Simulation summary

Formula; Symmetry; Case; Method; Magnetic moment [μB per atom]; experiment
η-Mn3N2; I4/mmm; +3% biaxial strain in the (001) plane; TM; 0.0; -
BaVF6; R-3m; -; PBEsol; 0.1; -
Cs2MnF2Cl4; I4/mmm; -; DD-r2SCANH; 0.3; -
Mn2FeSn; F-43m; -; r2SCAN+rVV10; 2.3; Mn2FeSn (alloy, P63/mmc): saturation moment per atom 1.045 μB (5 K, neutron powder diffraction)